Relaxed structures from a DFT study of interstitial Co in Si2CN4 (Aea2)

They can include metastable forms and reference structures, such as a clean host or a free molecule. Learned potentials proposed many of the starting structures, and made any amorphous part.

A periodic cell (C12CoN48Si24, charge -3), relaxed in r2SCAN with forces of up to 0.32 eV/Å left:
85
Lattice="10.9346 0 0 5.4673 -6.963 -7.2743 5.4673 6.963 -7.2743" pbc="T T T"
C 11.01 -0.028 -14.338
C 16.358 0.032 -14.291
N 13.672 -1.225 -11.874
N 19.631 -1.064 -11.93
C 13.628 -0.02 -11.905
C 19.22 0.07 -11.916
N 13.573 1.184 -11.881
N 18.828 1.209 -11.853
Si 7.682 -4.211 -9.792
Si 13.168 -4.168 -9.669
Si 10.399 -2.882 -9.695
Si 15.883 -2.811 -9.695
Si 11.464 2.78 -9.659
Si 16.949 2.857 -9.714
Si 14.174 4.094 -9.666
Si 8.726 4.252 -9.718
N 10.765 -1.241 -9.46
C 10.899 -0.043 -9.458
C 16.435 0.016 -9.476
N 16.59 1.214 -9.474
N 16.299 -1.181 -9.437
N 11.009 1.159 -9.417
N 17.109 -3.795 -8.96
N 7.525 3.206 -8.955
N 10.254 3.796 -8.954
N 11.637 -3.812 -8.936
N 8.895 -3.242 -8.949
N 14.371 -3.179 -8.934
N 13.003 3.056 -8.911
N 15.71 3.775 -8.939
Si 6.015 -4.152 -7.293
Si 8.732 -2.833 -7.293
Si 14.196 -2.7 -7.25
Si 7.681 2.825 -7.293
Si 15.874 4.127 -7.268
Si 10.405 4.158 -7.278
Si 11.458 -4.109 -7.243
Si 13.153 2.695 -7.178
N 8.273 -1.208 -7.123
N 13.915 -1.089 -7.119
C 8.179 -0.007 -7.101
N 8.058 1.192 -7.055
N 5.683 -5.794 -7.014
N 11.045 -5.734 -6.973
N 5.4 5.739 -7.038
N 10.746 5.799 -6.982
N 13.537 1.194 -6.6
N 7.524 -3.792 -6.511
N 12.983 -3.764 -6.527
N 15.726 -3.216 -6.528
N 10.241 -3.124 -6.515
N 6.158 3.144 -6.519
N 11.614 3.212 -6.53
N 8.883 3.787 -6.518
N 14.351 3.835 -6.537
C 13.585 -0.12 -6.314
Si 4.96 -2.874 -4.854
Si 14.222 4.208 -4.865
Si 7.699 -4.146 -4.834
Si 13.116 -4.09 -4.85
Si 10.41 -2.639 -4.83
Si 6.001 2.763 -4.844
Si 11.437 2.831 -4.841
Si 8.711 4.13 -4.838
Co 13.116 0.484 -4.659
N 5.451 -1.272 -4.593
N 10.577 -1.031 -4.611
C 5.524 -0.069 -4.624
C 11.334 0.023 -4.604
N 5.673 1.128 -4.599
N 10.928 1.285 -4.511
N 6.168 -3.856 -4.079
N 11.618 -3.698 -4.097
N 3.457 -3.219 -4.105
N 8.894 -3.175 -4.076
N 7.514 3.129 -4.084
N 12.912 3.449 -4.098
N 4.78 3.725 -4.098
N 10.227 3.876 -4.104
C 2.637 -0.116 -2.972
N 2.618 1.173 -2.614
N 2.929 -1.119 -2.184
N 8.257 -1.253 -2.077
C 8.168 -0.049 -2.142
N 8.048 1.153 -2.12

A periodic cell (C12CoN48Si24, atomic moments summing to 1.2 μB), relaxed in r2SCAN with forces of up to 0.18 eV/Å left:
85
Lattice="10.9346 0 0 5.4673 -6.963 -7.2743 5.4673 6.963 -7.2743" pbc="T T T"
C 16.426 0.04 -14.401
C 10.918 0.015 -14.314
N 19.353 -1.21 -11.852
C 13.676 -0.013 -11.907
C 19.138 -0.023 -11.865
N 13.631 1.19 -11.934
N 13.731 -1.215 -11.826
N 18.921 1.164 -11.817
Si 13.14 -4.261 -9.694
Si 7.628 -4.129 -9.695
Si 10.412 -2.911 -9.705
Si 15.817 -2.79 -9.688
Si 11.47 2.693 -9.704
Si 16.91 2.857 -9.686
Si 14.123 4.124 -9.676
Si 8.742 4.152 -9.719
N 10.828 -1.286 -9.46
N 16.102 -1.142 -9.418
C 10.905 -0.087 -9.447
C 16.351 0.039 -9.43
N 10.969 1.119 -9.37
N 16.596 1.221 -9.383
N 12.997 3.004 -8.952
N 10.288 3.773 -8.997
N 11.604 -3.891 -8.934
N 17.068 -3.72 -8.941
N 8.886 -3.213 -8.947
N 14.326 -3.231 -8.935
N 7.497 3.255 -8.943
N 15.682 3.83 -8.949
N 10.889 5.822 -7.437
Si 5.984 -4.12 -7.273
Si 8.72 -2.794 -7.282
Si 14.178 -2.841 -7.265
Si 7.677 2.861 -7.273
Si 10.415 4.168 -7.31
Si 15.863 4.151 -7.261
Si 11.442 -4.139 -7.241
Si 13.127 2.773 -7.25
N 8.34 -1.158 -7.074
C 8.228 0.043 -7.082
N 5.605 -5.751 -7.029
N 13.764 -1.218 -7.036
C 13.602 -0.027 -6.971
N 8.129 1.246 -7.046
N 5.306 5.78 -6.986
N 11.033 -5.757 -6.842
N 13.419 1.16 -6.843
N 7.503 -3.758 -6.525
N 12.968 -3.817 -6.508
N 10.237 -3.133 -6.515
N 15.709 -3.149 -6.508
N 6.155 3.168 -6.52
N 11.618 3.237 -6.519
N 14.349 3.76 -6.525
N 8.898 3.862 -6.537
Si 7.679 -4.169 -4.863
Si 13.114 -4.169 -4.832
Si 4.955 -2.863 -4.818
Si 10.373 -2.788 -4.825
Si 6.004 2.714 -4.846
Si 11.436 2.85 -4.846
Si 8.7 4.141 -4.835
Si 14.21 4.112 -4.845
C 10.872 0.037 -4.601
N 5.665 1.084 -4.63
N 11.014 1.233 -4.615
N 10.729 -1.161 -4.535
N 5.433 -1.309 -4.32
C 5.635 -0.066 -4.171
N 6.137 -3.933 -4.116
N 11.602 -3.763 -4.091
N 3.416 -3.206 -4.103
N 8.855 -3.169 -4.089
N 7.519 3.122 -4.101
N 12.958 3.184 -4.097
N 4.773 3.688 -4.1
N 10.234 3.838 -4.101
Co 5.966 -1.114 -2.408
N 3.087 -1.143 -2.202
C 7.68 -0.088 -2.234
C 2.745 0.018 -2.209
N 8.112 1.09 -2.198
N 2.431 1.178 -2.157
N 7.981 -1.32 -2.092

A periodic cell (C12CoN48Si24, charge +2, atomic moments summing to 2.8 μB), relaxed in r2SCAN with forces of up to 0.18 eV/Å left:
85
Lattice="10.9346 0 0 5.4673 -6.963 -7.2743 5.4673 6.963 -7.2743" pbc="T T T"
C 21.769 0.028 -14.465
C 16.429 -0.064 -14.289
N 13.718 -1.184 -11.858
C 13.645 0.019 -11.898
N 13.555 1.219 -11.881
N 19.29 -1.185 -11.837
C 19.088 0.005 -11.834
N 18.879 1.192 -11.771
Si 13.106 -4.164 -9.74
Si 7.705 -4.137 -9.716
Si 10.426 -2.837 -9.707
Si 15.87 -2.661 -9.732
Si 11.46 2.764 -9.703
Si 16.929 2.932 -9.7
Si 14.148 4.084 -9.688
Si 8.771 4.157 -9.698
C 10.957 -0.05 -9.464
N 11.048 1.149 -9.488
N 16.496 1.312 -9.454
N 10.871 -1.251 -9.379
C 16.316 0.128 -9.431
N 16.114 -1.065 -9.341
N 11.623 -3.862 -8.953
N 17.085 -3.71 -9.003
N 14.428 -3.321 -8.965
N 8.905 -3.175 -8.957
N 15.7 3.917 -8.952
N 12.985 3.076 -8.927
N 7.506 3.251 -8.948
N 10.268 3.749 -8.94
N 16.389 -5.741 -7.521
Si 11.454 -4.205 -7.259
Si 6.017 -4.091 -7.299
Si 14.193 -2.888 -7.275
Si 8.743 -2.802 -7.287
Si 7.662 2.834 -7.287
Si 10.422 4.094 -7.261
Si 15.839 4.149 -7.252
Si 13.134 2.735 -7.235
N 13.764 -1.27 -7.137
C 13.665 -0.07 -7.06
C 8.182 0.006 -7.061
N 8.008 1.198 -7.051
N 11.035 -5.82 -7.003
N 8.348 -1.191 -7.008
N 10.898 5.694 -6.974
N 5.226 5.832 -6.952
N 13.56 1.126 -6.93
N 12.987 -3.861 -6.527
N 7.518 -3.8 -6.541
N 10.26 -3.169 -6.535
N 15.715 -3.21 -6.518
N 11.586 3.041 -6.497
N 6.148 3.215 -6.53
N 8.886 3.788 -6.529
N 14.324 3.786 -6.527
Si 7.682 -4.132 -4.852
Si 10.392 -2.771 -4.874
Si 6.001 2.815 -4.861
Si 8.719 4.191 -4.872
Si 13.131 -4.14 -4.828
Si 4.949 -2.816 -4.843
Si 11.446 2.842 -4.8
Si 14.193 4.156 -4.846
N 10.692 -1.062 -4.687
N 5.331 -1.192 -4.645
C 5.489 0.002 -4.636
N 5.66 1.195 -4.562
C 10.82 0.097 -4.444
N 6.17 -3.786 -4.099
N 11.632 -3.657 -4.094
N 3.435 -3.177 -4.103
N 8.889 -3.138 -4.101
N 10.902 1.297 -4.097
N 7.531 3.177 -4.119
N 12.983 3.163 -4.11
N 4.78 3.778 -4.111
N 10.266 3.918 -4.126
N 8.137 -1.253 -2.185
N 3.016 -1.156 -2.178
C 8.125 -0.066 -2.241
C 2.763 0.019 -2.175
N 8.243 1.168 -2.229
N 2.48 1.195 -2.109
Co 10.191 1.631 -2.127

A periodic cell (C12CoN48Si24, charge +1, atomic moments summing to 1.9 μB), relaxed in r2SCAN:
85
Lattice="10.9346 0 0 5.4673 -6.963 -7.2743 5.4673 6.963 -7.2743" pbc="T T T"
C 11.007 -0.067 -14.314
C 16.328 0.024 -14.279
Co 11.053 -1.254 -11.916
N 13.361 -1.292 -11.89
N 19.712 -1.104 -11.874
C 13.527 -0.072 -11.907
C 19.224 0.021 -11.887
N 13.609 1.127 -11.87
N 18.809 1.146 -11.847
N 11.614 3.015 -11.359
N 10.895 -1.221 -9.751
Si 13.14 -4.189 -9.663
Si 7.655 -4.094 -9.722
Si 10.417 -2.873 -9.697
Si 15.838 -2.758 -9.693
Si 11.457 2.777 -9.652
Si 16.914 2.876 -9.696
Si 14.17 4.137 -9.677
Si 8.733 4.162 -9.708
C 10.97 -0.024 -9.505
C 16.351 0.063 -9.454
N 16.182 -1.132 -9.409
N 16.512 1.257 -9.442
N 11.058 1.154 -9.277
N 17.081 -3.732 -8.964
N 8.891 -3.152 -8.95
N 11.617 -3.806 -8.924
N 14.334 -3.164 -8.943
N 12.987 3.118 -8.932
N 7.498 3.22 -8.949
N 10.245 3.79 -8.948
N 15.711 3.856 -8.931
Si 6.001 -4.176 -7.313
Si 8.705 -2.827 -7.262
Si 14.196 -2.84 -7.255
Si 7.671 2.788 -7.294
Si 10.374 4.16 -7.266
N 5.664 -5.854 -7.222
Si 11.437 -4.139 -7.243
Si 13.114 2.791 -7.246
Si 15.885 4.104 -7.242
C 8.18 -0.027 -7.065
N 8.121 1.176 -7.09
N 11.003 -5.743 -6.96
N 8.241 -1.231 -6.988
C 13.682 -0.017 -6.965
N 10.703 5.791 -6.98
N 13.897 -1.205 -6.944
N 13.468 1.171 -6.923
N 5.44 5.698 -6.759
N 7.512 -3.857 -6.525
N 12.962 -3.794 -6.512
N 15.7 -3.29 -6.513
N 10.235 -3.123 -6.518
N 6.137 3.058 -6.533
N 11.599 3.203 -6.515
N 8.855 3.779 -6.521
N 14.343 3.786 -6.53
Si 6.004 2.671 -4.855
Si 14.221 4.158 -4.865
Si 7.688 -4.197 -4.839
Si 13.092 -4.142 -4.837
Si 4.952 -2.938 -4.84
Si 10.37 -2.751 -4.839
Si 11.421 2.896 -4.835
Si 8.639 4.112 -4.847
N 5.403 -1.333 -4.575
N 10.666 -1.106 -4.58
C 5.492 -0.133 -4.601
C 10.871 0.084 -4.572
N 5.581 1.071 -4.564
N 11.069 1.275 -4.502
N 11.604 -3.705 -4.091
N 3.429 -3.249 -4.091
N 8.867 -3.19 -4.085
N 7.514 3.038 -4.088
N 12.941 3.314 -4.102
N 4.8 3.701 -4.113
N 10.192 3.896 -4.11
C 2.745 0.04 -2.275
N 2.572 1.235 -2.265
N 2.92 -1.155 -2.24
N 8.248 -1.225 -2.137
C 8.154 -0.024 -2.115
N 8.053 1.174 -2.018

A periodic cell (C12CoN48Si24, charge +2, net moment 3 μB), relaxed in HSE06 with forces of up to 0.14 eV/Å left:
85
Lattice="10.9346 0 0 5.4673 -6.963 -7.2743 5.4673 6.963 -7.2743" pbc="T T T"
C 11.058 -0.059 -14.362
C 16.239 0.038 -14.346
N 13.667 -1.186 -12.288
C 13.589 -0.003 -11.95
N 19.327 -1.108 -11.856
C 19.158 0.08 -11.897
N 18.996 1.268 -11.896
N 13.492 1.157 -11.73
Si 7.639 -4.148 -9.754
Si 13.143 -4.122 -9.675
Si 10.381 -2.821 -9.69
Si 15.874 -2.807 -9.695
Si 11.463 2.803 -9.678
Si 16.902 2.802 -9.728
Si 8.698 4.109 -9.686
Si 14.201 4.184 -9.694
C 16.411 -0.013 -9.502
N 16.474 1.183 -9.527
N 10.659 -1.179 -9.393
N 16.343 -1.211 -9.437
C 10.888 -0.001 -9.406
N 11.117 1.179 -9.37
N 17.067 -3.844 -8.959
N 14.348 -3.111 -8.951
N 7.498 3.099 -8.951
N 10.23 3.796 -8.961
N 15.718 3.789 -8.951
N 11.618 -3.772 -8.946
N 8.882 -3.296 -8.947
N 12.973 3.226 -8.95
Si 5.948 -4.165 -7.274
Si 11.48 -4.121 -7.276
Si 8.69 -2.932 -7.278
Si 14.198 -2.731 -7.275
Si 7.642 2.651 -7.289
Si 13.164 2.908 -7.273
Si 15.939 4.113 -7.283
Si 10.376 4.173 -7.303
N 5.515 -5.84 -7.051
Co 7.983 5.644 -7.094
N 5.814 5.684 -7.076
N 10.246 5.886 -7.069
N 11.202 -5.821 -7.033
N 8.227 -1.325 -7.026
N 13.912 -1.084 -7.017
C 8.163 -0.131 -7.038
C 13.703 0.099 -7.009
N 8.102 1.072 -6.997
N 13.498 1.283 -6.948
N 8.822 3.754 -6.567
N 7.489 -3.937 -6.515
N 12.966 -3.694 -6.528
N 10.206 -3.245 -6.521
N 15.697 -3.186 -6.514
N 6.145 3.06 -6.52
N 11.646 3.345 -6.531
N 14.392 3.912 -6.543
Si 13.126 -4.073 -4.858
Si 10.382 -2.78 -4.868
Si 11.454 2.881 -4.882
Si 14.207 4.227 -4.852
Si 7.65 -4.142 -4.807
Si 4.938 -2.803 -4.836
Si 5.968 2.79 -4.817
Si 8.698 4.106 -4.848
N 10.727 -1.131 -4.691
C 10.898 0.057 -4.716
N 11.068 1.248 -4.702
N 5.381 -1.196 -4.594
C 5.49 -0.004 -4.556
N 5.602 1.187 -4.453
N 6.125 -3.819 -4.09
N 11.613 -3.722 -4.104
N 8.873 -3.161 -4.1
N 3.395 -3.087 -4.093
N 7.49 3.194 -4.081
N 12.962 3.248 -4.126
N 4.774 3.814 -4.104
N 10.217 3.831 -4.113
N 2.495 1.105 -2.409
C 2.636 -0.051 -2.215
C 8.25 0.043 -2.164
N 8.425 -1.144 -2.135
N 8.091 1.231 -2.13
N 2.752 -1.238 -1.876

A periodic cell (C12CoN48Si24, charge +1, net moment 2 μB), relaxed in HSE06:
85
Lattice="10.9346 0 0 5.4673 -6.963 -7.2743 5.4673 6.963 -7.2743" pbc="T T T"
C 16.428 -0.019 -14.353
C 10.891 0.053 -14.311
N 13.731 -1.223 -11.853
C 13.649 -0.026 -11.918
N 13.568 1.168 -11.941
N 19.361 -1.195 -11.81
C 19.146 -0.014 -11.829
N 18.932 1.167 -11.797
Si 13.153 -4.187 -9.683
Si 7.629 -4.141 -9.682
Si 10.417 -2.923 -9.686
Si 15.84 -2.759 -9.684
Si 11.47 2.683 -9.699
Si 16.89 2.881 -9.682
Si 14.116 4.115 -9.692
Si 8.744 4.154 -9.706
C 10.955 -0.119 -9.455
N 10.851 -1.312 -9.433
N 16.139 -1.112 -9.443
C 16.344 0.071 -9.434
N 11.061 1.077 -9.425
N 16.544 1.254 -9.373
N 10.262 3.706 -8.954
N 15.661 3.873 -8.952
N 11.616 -3.925 -8.93
N 17.074 -3.709 -8.934
N 8.9 -3.249 -8.933
N 14.338 -3.191 -8.926
N 12.977 3.058 -8.932
N 7.472 3.295 -8.944
Si 5.981 -4.097 -7.265
Si 8.729 -2.804 -7.275
Si 7.655 2.856 -7.288
Si 10.414 4.094 -7.263
Si 15.839 4.198 -7.265
N 10.869 5.752 -7.3
Si 11.454 -4.176 -7.228
Si 14.172 -2.824 -7.247
Si 13.14 2.779 -7.236
N 8.384 -1.157 -7.089
C 8.205 0.03 -7.117
N 8.026 1.218 -7.105
N 5.594 -5.723 -7.026
N 13.744 -1.213 -6.991
C 13.631 -0.02 -6.974
N 16.182 5.829 -7.004
N 11.066 -5.808 -6.882
N 13.515 1.172 -6.895
N 12.979 -3.831 -6.503
N 7.496 -3.746 -6.517
N 10.239 -3.177 -6.514
N 15.707 -3.124 -6.5
N 6.149 3.231 -6.531
N 11.621 3.164 -6.495
N 8.894 3.795 -6.518
N 14.338 3.793 -6.51
Si 7.67 -4.175 -4.862
Si 6 2.795 -4.88
Si 13.118 -4.17 -4.82
Si 4.949 -2.854 -4.815
Si 10.376 -2.806 -4.834
N 5.66 1.114 -4.78
Si 11.438 2.819 -4.817
Si 8.707 4.134 -4.833
Si 14.193 4.128 -4.825
N 10.704 -1.17 -4.562
C 5.527 -0.056 -4.622
C 10.87 0.017 -4.585
N 11.026 1.206 -4.55
N 5.417 -1.248 -4.361
N 6.14 -3.887 -4.099
N 11.606 -3.759 -4.086
N 3.413 -3.183 -4.096
N 8.86 -3.191 -4.088
N 7.507 3.119 -4.092
N 12.958 3.174 -4.081
N 4.763 3.68 -4.084
N 10.231 3.822 -4.086
Co 5.587 -1.272 -2.226
N 7.944 -1.276 -2.194
N 3.261 -1.111 -2.178
C 8.078 -0.062 -2.21
C 2.808 0.02 -2.191
N 2.416 1.145 -2.16
N 8.123 1.131 -2.182

A periodic cell (C12CoN48Si24, net moment 1 μB), relaxed in HSE06 with forces of up to 0.26 eV/Å left:
85
Lattice="10.9346 0 0 5.4673 -6.963 -7.2743 5.4673 6.963 -7.2743" pbc="T T T"
C 16.397 -0.018 -14.284
C 11.118 0.072 -14.162
Co 12.19 -1.251 -13.235
C 13.325 -0.041 -12.212
N 13.635 -1.269 -12.049
N 19.307 -1.178 -11.883
C 19.16 0.013 -11.874
N 13.544 1.138 -11.897
N 19.011 1.202 -11.811
Si 13.158 -4.182 -9.674
Si 7.687 -4.11 -9.681
Si 10.439 -2.813 -9.678
Si 15.873 -2.796 -9.693
Si 11.476 2.812 -9.703
Si 16.952 2.832 -9.702
Si 14.197 4.115 -9.718
Si 8.756 4.177 -9.69
N 16.15 -1.145 -9.468
C 10.96 0 -9.456
C 16.375 0.032 -9.473
N 10.859 -1.195 -9.431
N 11.055 1.195 -9.43
N 16.597 1.208 -9.423
N 10.272 3.8 -8.95
N 15.719 3.785 -8.953
N 11.64 -3.808 -8.936
N 17.121 -3.709 -8.942
N 14.372 -3.201 -8.939
N 8.918 -3.15 -8.94
N 12.994 3.148 -8.946
N 7.528 3.209 -8.945
Si 11.485 -4.166 -7.257
Si 6.008 -4.101 -7.269
Si 8.76 -2.797 -7.262
Si 14.208 -2.825 -7.264
Si 7.68 2.827 -7.28
Si 13.159 2.797 -7.271
Si 10.44 4.125 -7.269
Si 15.839 4.198 -7.299
N 5.512 -5.692 -7.106
N 11.108 -5.796 -7.002
N 13.773 -1.209 -7.02
N 8.454 -1.146 -7.008
C 8.148 0.011 -7.038
C 13.66 -0.016 -7.041
N 7.823 1.168 -7.02
N 13.539 1.176 -7.007
N 10.743 5.76 -6.967
N 16.159 5.845 -7.044
N 13.007 -3.812 -6.515
N 7.529 -3.747 -6.525
N 10.272 -3.182 -6.52
N 15.735 -3.115 -6.517
N 11.659 3.172 -6.512
N 6.229 3.401 -6.479
N 8.956 3.678 -6.513
N 14.376 3.768 -6.514
Si 7.684 -4.201 -4.864
Si 8.744 4.09 -4.851
Si 13.171 -4.136 -4.835
Si 4.968 -2.791 -4.838
Si 10.416 -2.823 -4.844
N 5.556 1.221 -4.761
Si 6.009 2.843 -4.844
Si 11.485 2.817 -4.836
Si 14.214 4.153 -4.839
C 5.46 0.027 -4.67
N 10.759 -1.184 -4.575
C 10.932 0.002 -4.602
N 11.098 1.191 -4.579
N 5.354 -1.161 -4.545
N 6.174 -3.785 -4.101
N 11.653 -3.767 -4.095
N 8.906 -3.218 -4.108
N 3.446 -3.149 -4.091
N 7.536 3.114 -4.083
N 12.999 3.189 -4.089
N 4.797 3.798 -4.08
N 10.262 3.8 -4.096
N 8.344 -1.225 -2.174
C 2.746 0.031 -2.169
C 8.2 -0.035 -2.178
N 2.92 -1.157 -2.145
N 2.571 1.217 -2.141
N 8.041 1.152 -2.136

A periodic cell (C12CoN48Si24, charge -1, net moment 2 μB), relaxed in HSE06 with forces of up to 0.15 eV/Å left:
85
Lattice="10.9346 0 0 5.4673 -6.963 -7.2743 5.4673 6.963 -7.2743" pbc="T T T"
C 16.403 -0.01 -14.318
C 11.158 0.093 -14.118
Co 12.22 -0.96 -13.052
C 13.411 0.085 -12.119
N 13.722 -1.177 -11.879
N 19.323 -1.18 -11.854
C 19.145 0.006 -11.885
N 18.96 1.191 -11.856
N 13.81 1.217 -11.698
Si 7.657 -4.126 -9.704
Si 13.15 -4.144 -9.7
Si 10.409 -2.831 -9.693
Si 15.869 -2.789 -9.704
Si 11.485 2.798 -9.698
Si 16.935 2.837 -9.695
Si 8.749 4.154 -9.699
Si 14.203 4.163 -9.707
N 10.767 -1.195 -9.459
N 16.177 -1.144 -9.468
C 16.385 0.034 -9.47
C 10.94 -0.009 -9.449
N 11.101 1.178 -9.379
N 16.61 1.21 -9.403
N 12.993 3.182 -8.951
N 10.261 3.776 -8.954
N 15.715 3.798 -8.955
N 11.635 -3.781 -8.943
N 17.112 -3.706 -8.949
N 8.901 -3.202 -8.945
N 14.363 -3.178 -8.945
N 7.521 3.201 -8.947
N 16.274 -5.756 -7.32
Si 5.96 -4.201 -7.293
Si 11.472 -4.15 -7.27
Si 8.703 -2.87 -7.262
Si 14.21 -2.818 -7.267
Si 7.677 2.799 -7.278
Si 13.153 2.823 -7.277
Si 10.406 4.133 -7.275
Si 15.876 4.198 -7.281
C 8.177 -0.039 -7.06
N 8.03 1.153 -7.064
N 11.139 -5.792 -7.041
N 8.322 -1.23 -7.01
N 13.809 -1.188 -7.016
C 13.67 0.002 -7.044
N 13.53 1.194 -7.015
N 5.324 5.794 -6.979
N 10.736 5.771 -7.007
N 7.504 -3.865 -6.527
N 12.98 -3.774 -6.516
N 10.236 -3.204 -6.522
N 15.725 -3.157 -6.522
N 6.159 3.173 -6.532
N 11.637 3.186 -6.525
N 8.906 3.742 -6.518
N 14.366 3.786 -6.524
Si 10.401 -2.805 -4.852
Si 6.006 2.799 -4.854
Si 14.211 4.15 -4.855
Si 7.725 -4.226 -4.834
Si 13.143 -4.136 -4.843
Si 4.974 -2.847 -4.847
Si 11.46 2.839 -4.847
Si 8.717 4.192 -4.844
N 10.831 -1.175 -4.658
N 5.374 -1.22 -4.554
C 5.498 -0.028 -4.608
C 10.952 0.017 -4.644
N 5.622 1.166 -4.61
N 11.079 1.209 -4.591
N 6.173 -3.844 -4.103
N 11.63 -3.762 -4.095
N 3.443 -3.183 -4.098
N 8.873 -3.102 -4.119
N 7.519 3.163 -4.103
N 12.981 3.197 -4.108
N 4.783 3.761 -4.094
N 10.245 3.809 -4.105
N 2.934 -1.172 -2.178
C 2.728 0.01 -2.21
C 8.204 0.004 -2.166
N 2.529 1.191 -2.204
N 8.027 1.187 -2.189
N 8.355 -1.185 -2.104

A periodic cell (C12CoN48Si24, charge -2, net moment 1 μB), relaxed in HSE06:
85
Lattice="10.9346 0 0 5.4673 -6.963 -7.2743 5.4673 6.963 -7.2743" pbc="T T T"
C 16.458 -0.072 -14.302
C 11.386 0.095 -14.345
C 13.44 0.059 -12.599
N 13.69 -1.208 -12.448
N 19.285 -1.135 -11.817
C 19.17 0.061 -11.845
N 13.487 1.09 -11.838
N 19.042 1.256 -11.805
Si 7.658 -4.272 -9.685
Si 13.16 -4.121 -9.706
Si 10.399 -2.852 -9.673
Si 15.878 -2.805 -9.711
Si 11.479 2.799 -9.691
Si 16.921 2.843 -9.687
Si 14.206 4.144 -9.713
Si 8.703 4.243 -9.599
N 16.214 -1.159 -9.471
C 16.348 0.031 -9.5
N 16.484 1.222 -9.473
N 10.765 -1.212 -9.405
C 10.951 -0.026 -9.426
N 11.125 1.162 -9.381
N 17.083 -3.759 -8.951
N 7.522 3.113 -8.957
N 10.258 3.767 -8.953
N 11.644 -3.807 -8.931
N 8.897 -3.263 -8.947
N 14.362 -3.152 -8.934
N 12.992 3.196 -8.935
N 15.72 3.83 -8.939
Si 5.945 -4.178 -7.27
Si 11.506 -4.199 -7.256
Si 8.727 -2.915 -7.278
Si 14.207 -2.78 -7.254
Si 7.642 2.726 -7.285
Si 13.208 2.872 -7.257
Si 10.413 4.067 -7.277
Si 15.945 4.276 -7.262
N 5.346 -5.732 -7.058
C 8.149 -0.101 -7.067
N 7.811 1.05 -7.069
Co 7.643 6.343 -7.074
N 11.266 -5.865 -7.029
N 8.478 -1.253 -7.022
N 13.772 -1.147 -7.042
C 13.714 0.052 -7.043
N 13.655 1.251 -6.998
N 10.736 5.719 -6.979
N 5.575 5.813 -7.035
N 7.482 -3.811 -6.527
N 12.994 -3.75 -6.492
N 10.239 -3.292 -6.514
N 15.721 -3.097 -6.499
N 6.152 3.169 -6.524
N 11.679 3.173 -6.517
N 8.964 3.523 -6.521
N 14.391 3.892 -6.516
Si 7.659 -4.263 -4.859
Si 10.384 -2.845 -4.857
Si 8.702 4.182 -4.934
Si 13.172 -4.075 -4.803
Si 4.951 -2.782 -4.808
Si 11.461 2.833 -4.84
Si 5.996 2.855 -4.846
Si 14.188 4.186 -4.824
N 10.73 -1.188 -4.675
C 10.905 0.001 -4.662
C 5.502 0.03 -4.562
N 5.641 1.22 -4.559
N 11.06 1.191 -4.625
N 5.388 -1.164 -4.52
N 6.146 -3.805 -4.089
N 11.636 -3.749 -4.085
N 8.879 -3.227 -4.106
N 7.502 3.24 -4.089
N 12.971 3.195 -4.088
N 4.772 3.804 -4.085
N 10.222 3.821 -4.119
N 3.41 -3.051 -4.045
N 2.532 1.062 -2.319
N 8.347 -1.178 -2.22
C 8.226 0.015 -2.242
N 8.092 1.207 -2.239
N 2.823 -1.225 -1.67
C 2.52 0.046 -1.54

A periodic cell (C12CoN48Si24, charge -3), relaxed in HSE06 with forces of up to 0.16 eV/Å left:
85
Lattice="10.9346 0 0 5.4673 -6.963 -7.2743 5.4673 6.963 -7.2743" pbc="T T T"
C 16.458 -0.08 -14.303
C 11.399 0.031 -14.321
C 13.471 0.097 -12.678
N 13.697 -1.184 -12.405
N 13.511 1.114 -11.876
N 19.26 -1.166 -11.825
C 19.166 0.032 -11.848
N 19.047 1.228 -11.791
Si 7.671 -4.276 -9.665
Si 13.16 -4.133 -9.715
Si 10.408 -2.848 -9.677
Si 15.879 -2.813 -9.705
Si 11.48 2.806 -9.701
Si 16.927 2.84 -9.677
Si 14.209 4.134 -9.712
Si 8.706 4.274 -9.596
N 16.18 -1.159 -9.459
C 10.968 -0.023 -9.455
C 16.338 0.028 -9.488
N 16.5 1.215 -9.457
N 10.809 -1.213 -9.43
N 11.114 1.167 -9.41
N 7.529 3.122 -8.957
N 10.263 3.762 -8.951
N 11.646 -3.813 -8.931
N 17.095 -3.745 -8.948
N 8.904 -3.224 -8.947
N 14.363 -3.177 -8.935
N 12.993 3.181 -8.935
N 15.717 3.82 -8.941
Si 5.972 -4.197 -7.263
Si 11.506 -4.21 -7.254
Si 8.749 -2.871 -7.277
Si 14.216 -2.822 -7.253
Si 7.639 2.758 -7.281
Si 13.192 2.833 -7.258
Si 10.416 4.063 -7.274
Si 15.906 4.313 -7.259
C 8.182 -0.059 -7.071
C 13.681 0.001 -7.058
N 7.787 1.074 -7.059
Co 7.664 6.392 -7.061
N 11.24 -5.867 -7.033
N 5.435 -5.727 -7.015
N 8.573 -1.192 -7.039
N 13.754 -1.197 -7.036
N 13.6 1.197 -7.034
N 10.787 5.702 -6.976
N 16.123 5.905 -7.041
N 13.002 -3.789 -6.487
N 7.492 -3.726 -6.522
N 10.258 -3.279 -6.512
N 15.727 -3.105 -6.499
N 11.667 3.143 -6.514
N 6.156 3.216 -6.526
N 8.967 3.536 -6.52
N 14.38 3.808 -6.503
Si 7.674 -4.251 -4.877
Si 6.004 2.871 -4.858
Si 8.702 4.221 -4.933
Si 13.181 -4.103 -4.792
Si 10.396 -2.855 -4.848
Si 4.954 -2.782 -4.816
Si 11.459 2.824 -4.829
Si 14.185 4.157 -4.83
N 10.76 -1.201 -4.657
C 5.495 0.041 -4.591
C 10.908 -0.009 -4.646
N 5.644 1.23 -4.595
N 11.038 1.184 -4.612
N 5.366 -1.152 -4.546
N 6.163 -3.781 -4.089
N 11.641 -3.77 -4.082
N 8.891 -3.222 -4.103
N 7.509 3.239 -4.094
N 12.974 3.172 -4.079
N 4.773 3.8 -4.083
N 10.228 3.82 -4.114
N 3.417 -3.065 -4.048
N 8.308 -1.194 -2.254
C 8.206 0 -2.256
N 2.561 1.077 -2.273
N 8.076 1.193 -2.244
N 2.841 -1.21 -1.676
C 2.551 0.077 -1.451
